Calculated properties

PET-OMAD-S+D3(BJ) (machine-learned potential) gives Bi$_3$SbSe$_2$Te$_4$ (Cm) a mean atomic volume of 29.4 Å^3/atom.

r2SCAN+D4 gives a neutral Ag vacancy in AgLaO$_2$ (P6$_3$/mmc) (32-atom cell, chemical potentials of the pure elements) a defect formation energy of 2.22 eV.

r2SCANh predicts that a Ge-for-Co substitution in 2H-AgCoO$_2$ (P6$_3$/mmc) (site fraction 1/8) (remark: doubtful) has a total spin magnetic moment of the cell of 0.500 μB and a maximum site-projected spin moment of 0.147 μB.

PBEsol gives a Sb-for-W substitution in N$_2$VW (Pmm2) (site fraction 1/8) a mean density of states in a window of roughly ±0.4 eV centred on E$_F$ of 0.431 states/eV per atom.

LAK gives Al$_2$PSb(11$\bar{2}$0) (R3m) (film 16.6 angstroms in thickness) (remark: doubtful: it includes the strain energy of another functional's geometry) a surface energy per unit area of 0.62 J/m^2.

Experiment gives S3Sb2 (Pnma) a formation enthalpy of -151.7 kJ/mol (298 K, EMF of concentration cells). r2SCAN gives S$_3$Sb$_2$ (C2/m) (remark: doubtful: it includes the strain energy of another functional's geometry) a heat of formation of -0.25 eV atom⁻¹.

PBEsol predicts that GeSi$_9$ (Cm) has a calculated largest spacing between adjacent energy levels near the Fermi level of 0.418 eV and a calculated E$_{LUMO}$ − E$_{HOMO}$ of 0.418 eV.

PBE+D3(BJ) gives a freestanding sheet of CuI-V (3-layer stack) a harmonic average of the effective mass of holes over crystal directions of 0.497 m₀.

PBE predicts that the (100) surface of MgSiO3 (C2/m) (12.6 Å film) has an average distance from each atom to its closest neighbor of 1.718 Å, a slab thickness between the outermost nuclei of 12.13 Å and a shortest interatomic distance of 1.604 Å.

HSE06@PBE predicts that a freestanding sheet of MoSSe (P$\bar{3}$m1) (4-layer stack) has an ionization energy of 5.50 eV.

HSE06@PBE predicts that phenacite-type Ge$_3$N$_4$(0001) (film 7.8 angstroms in thickness) has a calculated electronic band gap of 1.77 eV.

LAK gives a Pt-for-Cu substitution in L10 CuNi (site fraction 1/16) (remark: doubtful) a mean density of states in a window of roughly ±0.4 eV centred on E$_F$ of 0.780 states/eV per atom and an electron spin polarization in an energy window around E$_F$ of -61.52 %.

r2SCAN gives fluorite-type H$_2$Ti(110) (film 10.8 angstroms in thickness) a workfunction of 3.13 eV.

PBEsol gives AlAs$_3$In$_5$P$_3$ (Pm) an electron band mass of 0.03 m₀.

HSE06@PBE gives a sheet of W2Mo2S5Se3 (Cm) (2 layers) a calculated electronic band gap of 1.72 eV.

MACE-MPA-0 (machine-learned potential) gives AgAuNa$_6$O$_4$ (Cmmm) a heat of formation of -1.16 eV atom⁻¹.